compound & space group & system & expt. & theory & remark & result \\
\hline
SnZnMnSe$_4$ & Imma & neutral tin on the selenium site (Sn$_{Se}$) (next to 2 Mn, 1 Sn and 1 Zn), cell size N$_{atoms}$ = 28 & - & HISS & - & net spin moment of the cell 18.5 μB; largest spin moment on one atom 4.587 μB \\
AlPt$_5$ & P-62m & - & - & PBEsol & without LO-TO splitting & highest zone-center phonon frequency 220 cm-1 \\
CaSr$_4$Ba & Amm2 & - & - & HSE06 & - & volume 56.8 Å³/atom \\
LaHS$_2$(110) surface & P2$_1$/m & 10.1 Å thick film & - & BLYP & - & electron affinity 1.51 eV \\
Hf3TiSe8 & P2/m & - & - & r2SCAN+D3(BJ) & - & computed smallest direct gap 0.400 eV \\
Zr$_6$CN & P-31c & boron atom occupying a nitrogen lattice site (B$_{N}$), 1 out of 4 & - & HSE06 & - & density of states within about 0.4 eV of the Fermi level 0.684 states/eV per atom \\
In$_2$F$_3$ & P-1 & chlorine atom occupying a fluorine lattice site (Cl$_{F}$) (site 3 of 3), 1 out of 18 & - & PBEsol & - & lattice constant a 4.663 Å; lattice constant b 5.827 Å; lattice constant c 7.644 Å; mean distance from the doped site to its 5 nearest neighbours 2.832 Å; change in volume per atom 3.133 % \\
Nb5Si3 & P63/mcm & Sc substituting for Nb (8-fold site), 1 in 20 & - & HSE06 & - & substitution energy 0.63 eV \\
Ta5Al3 & Fmmm & neutral B interstitial, 32-atom cell, Al-rich & - & PBEsol & - & formation energy 0.20 eV \\
Fe4Ir7Ni & P-3m1 & Ru substituting for Fe (site 1 of 2), 25% Ru & - & r2SCAN & - & density of states within about 0.4 eV of the Fermi level 0.950 states/eV per atom; spin polarisation near the Fermi level -14.73 %; net spin moment of the cell 10.79 μB; largest spin moment on one atom 3.100 μB \\
In$_2$PAs & P4/mmm & - & - & r2SCAN & - & lattice constant a 3.956 Å; lattice constant c 5.590 Å; density 6.369 g/cm³; mean distance to the nearest neighbour 2.795 Å; shortest distance between two atoms 2.795 Å \\
wurtzite-stannite copper zinc germanium sulfide & - & iodine atom occupying a sulfur lattice site (I$_{S}$) (site 1 of 3), 1 out of 16 & - & MACE-MPA-0 (machine-learned potential) & - & substitution energy 1.12 eV \\
Sn$_2$VS$_5$Se & Cm & 2D sheet, 1-layer-thick film & - & HSE06+D3(BJ) & - & computed band gap 0.38 eV \\
germanium nitride & - & slab cut parallel to the (0001) plane, ~8 Å thick, outermost N replaced by As & - & MS2 & - & electron affinity 4.53 eV \\
Au4Cu & I4/mmm & neutral Au vacancy (next to 8 Au and 4 Cu), 25-atom cell & - & vdW-DF3-opt1 & - & density of states within about 0.4 eV of the Fermi level 0.278 states/eV per atom \\
HfMgAs$_2$ & R3m & - & - & PBEsol & - & lowest optical phonon at the zone centre (negative if imaginary) 123.0 cm⁻¹ \\
SnVS$_2$Se$_2$ & P2/m & 2D sheet, number of layers: 2 & - & vdW-DF-C09 & - & cleavage energy 0.45 J/m2 \\
chalcopyrite copper aluminum diselenide & I-42d & indium atom occupying an aluminum lattice site (In$_{Al}$), 1 out of 8 & undoped CuAlSe2 (chalcopyrite, I-42d): band gap 2.71 eV & r2SCAN+D3(BJ)+SOC & - & computed widest gap near the Fermi level 1.278 eV; computed gap between filled and empty levels 1.278 eV \\
yttrium fluoride(0001) surface & P-3c1 & 10.4 Å thick film & - & HSE06 & - & ionization energy 10.32 eV \\
Hf$_2$GeSb & R3m & gallium atom occupying an antimony lattice site (Ga$_{Sb}$), 1 out of 13 & - & PBEsol & - & substitution energy 1.51 eV \\
MgCd3Zn2Te2S4 & Cm & - & - & HSE06 & - & computed band gap 1.63 eV \\
chalcopyrite silver aluminum selenide & I-42d & iron atom occupying an aluminum lattice site (Fe$_{Al}$), 1 out of 8 & undoped AgAlSe2 (I-42d): band gap 2.55 eV & HSE06 & - & computed widest gap near the Fermi level 1.763 eV; computed gap between filled and empty levels 1.763 eV; net spin moment of the cell 5 μB; largest spin moment on one atom 3.893 μB \\
Co3Al4 & R3m & (11-20) surface, 6.8 Å film & - & PBEsol & - & mean distance to the nearest neighbour 2.418 Å; distance between the film's outermost nuclei 5.868 Å; shortest distance between two atoms 2.294 Å \\
In$_2$ZnMg$_5$ & C2/m & tin atom occupying an indium lattice site (Sn$_{In}$), 1 out of 8 & - & LDA & - & density of states within about 0.4 eV of the Fermi level 0.366 states/eV per atom \\
InTeS$_2$(11-20) surface & R-3m & 13.2 Å thick film & - & PBEsol & - & density of states within about 0.2 eV of the Fermi level 0.275 states/eV per atom \\
WMoC & P-3m1 & (10-10) surface, 10.5 Å film & - & HSE06 & - & computed band gap 0.00 eV \\
Cu$_2$NiSc$_3$(010) surface & Cmmm & 6.7 Å thick film & - & HSE06 & - & work function 3.44 eV \\
Sc$_2$Y$_3$(11-20) surface & R-3m & 6.8 Å thick film & - & HSE06 & - & work function 3.14 eV \\
SnSSe & C2/m & sheet, 1 layer & - & HSEsol & - & ionization energy 6.75 eV \\
CsCl-type thorium monoantimonide & - & - & ThSb (Fm-3m): volume 31.52 Å³/atom (diffraction) & r2SCAN & - & volume 28.9 Å³/atom \\
MoW$_3$GeSi$_7$ & Imm2 & - & - & AM05 & - & density of states within about 0.4 eV of the Fermi level 0.136 states/eV per atom \\
Mg2ScTi3S8 & R-3m & neutral Sc-on-Ti antisite, 28-atom cell & - & r2SCAN & - & mean outward shift of the defect site's first shell of neighbours 0.067 Å; largest shift of a host atom 0.083 Å \\